Simulation summary

SmPd5Zn2 in I4/mmm, no. 139
functional: DFT-r2SCAN
density ρ: 10.60 g/cm3
energy relative to the most stable decomposition products: 15 meV/atom
density of states at the Fermi level: 0.31 per eV per atom

La3BeTiS7 in P63, no. 173
functional: HSE06, on the structure from r²SCAN+U
optical dielectric constant: 6.46

Be2GeSiN4 in Pmn21, no. 31
functional: a fit to the RPA's screening (on r²SCAN's bands)
range-separation parameter μ: 1.48 Å⁻¹

GaAl(BO3)2 in P2/c
functional: DFT-r2SCAN
net spin moment: 0.0 μB per atom

Fe2O3 in C2/c, no. 15
functional: r²SCAN+U
atomic volume: 11 Å3/atom
experiment: Fe2O3 (R-3c): volume = 10.06 Å³/atom (diffraction)

Ti2TaRe3 in P4/mmm, no. 123
functional: DFT-r2SCAN
bulk modulus B_0: 258 GPa

TiZn4 in I4/m, no. 87, ISPIN = 1
functional: DFT-r2SCAN
atomic volume: 15 Å3/atom

Zr2Cl3 in P-3m1, no. 164
functional: r²SCAN+rVV10
net spin moment: 0.0 μB per atom

Mg4P6N12S in I-43m, (100) surface
functional: DFT-r2SCAN
surface formation energy: 2.1 J/m²

CsCr3S3 in Fmmm, no. 69
functional: r²SCAN, from the Fermi surface
mean free-carrier plasma frequency ω_pl: 1.97 eV

RuP3 in Im-3, no. 204, (100) surface plane
functional: DFT-r2SCAN
surface formation energy: 0.9 J/m²

BaLaY3Si3O13 in P-3, no. 147
functional: DFT-r2SCAN
theoretical energy gap: 4.9 eV

Y3CH in C2/m, no. 12
functional: DFT-r2SCAN
formation energy from the elements: -0.4 eV atom⁻¹

MgGa3ZrN5 in R3m, no. 160
functional: DFT-r2SCAN
formation energy from the elements: -1.0 eV atom⁻¹

Sm2BeO4 in Pna21, no. 33
functional: DFT-PBEsol
elastic shear modulus: 75 GPa
Young's modulus: 190 GPa

CdTiN2 in Pna21, no. 33, (110) surface plane
functional: DFT-r2SCAN
remark: may be polar
surface formation energy: 1.7 J/m²

AgBi8Cu7O8Se2S6 in C2
functional: r²SCAN+rVV10
theoretical energy gap: 0.7 eV

BiInS3 in Pnma
functional: r²SCAN+rVV10
density ρ: 5.84 g/cm3
energy relative to the most stable decomposition products: -6 meV/atom
cohesion energy: 3.49 eV atom⁻¹

ordered W0.5Mo0.5Te2 in P-6m2, no. 187, temperature: 900, bands: hse06, carriers: electrons, doping: 19
functional: AMSET without the carriers' screening of phonons (r²SCAN's bands fitted to HSE06's, with spin-orbit coupling)
n-type Seebeck coefficient S (10¹⁹ cm⁻³, 900 K, AMSET): -531 μV K⁻¹
maximum n-type power factor along the best axis at 900 K (AMSET): 84.4 μW/(cm K²)
AMSET peak σS² along the most favourable axis divided by σS² along the least favourable axis at equal n-type doping and 900 K: 3.1

HfB2O5 in P21/c, no. 14, (10-2) surface plane
functional: DFT-r2SCAN
surface formation energy: 1.3 J/m²

KNaGdScS4 in P21/m, no. 11
functional: Meep, on r²SCAN with the gap of HSE06
extinction ratio of the wire-grid polariser at a wavelength of 193 nm: 53.3 dB
transmission of the wire grid at 193 nm: 28 %

bcc SF6 in Im-3m, no. 229
functional: optB86b-vdW
net spin moment: 0.0 μB per atom

Mn2Ni8Ga3Al2Si in R-3m, no. 166
functional: DFT-r2SCAN
atomic volume: 12 Å3/atom

MgHf3S6 in I41/amd, no. 141
functional: r²SCAN+rVV10
density ρ: 5.82 g/cm3
energy relative to the most stable decomposition products: 54 meV/atom
cohesion energy: 5.76 eV atom⁻¹
density of states at the Fermi level: 0.47 per eV per atom

W3Re4Ir in P-6m2, no. 187
functional: DFT-r2SCAN
formation energy from the elements: 0.1 eV atom⁻¹

ZrFe4Zn in F-43m
functional: DFT-PBEsol
phonon-limited resistivity along the most conductive direction at 300 K: 20.67 micro-ohm cm
mean spin polarization of the phonon-limited electrical conductivity: 49 %
unsigned mean current spin polarisation with phonon scattering alone: 49 %
maximum spin polarization of the phonon-limited current over all directions: 49 %

LiIn3GaP3TeS in P2, no. 3, (001) surface plane
functional: r²SCAN+rVV10
surface formation energy: 0.5 J/m²

ordered Mg0.5Cd0.5Sb in P21/c, no. 14, temperature: 600, bands: hse06, carriers: electrons, doping: 19
functional: r²SCAN's bands fitted to HSE06's (with spin-orbit coupling)
input bandgap (HSE06+SOC): 0.87 eV

ZrNb3O6 in R-3, no. 148
functional: DFT-HSE06
theoretical energy gap: 2.0 eV

YAgO2 in R-3m
functional: r²SCANh
theoretical energy gap: 3.6 eV

KAl3SnP4 in P63mc, no. 186
functional: r²SCAN+rVV10
net spin moment: 0.0 μB per atom

PaB12 in Fm-3m, gap: HSE06
functional: r²SCAN, with independent particles
thickness giving an optical density (OD) of 3 at a wavelength of 193 nm: 65 nm
thin-film refractive index (n) at λ = 193 nm: 2.84
193 nm k value of the film: 1.57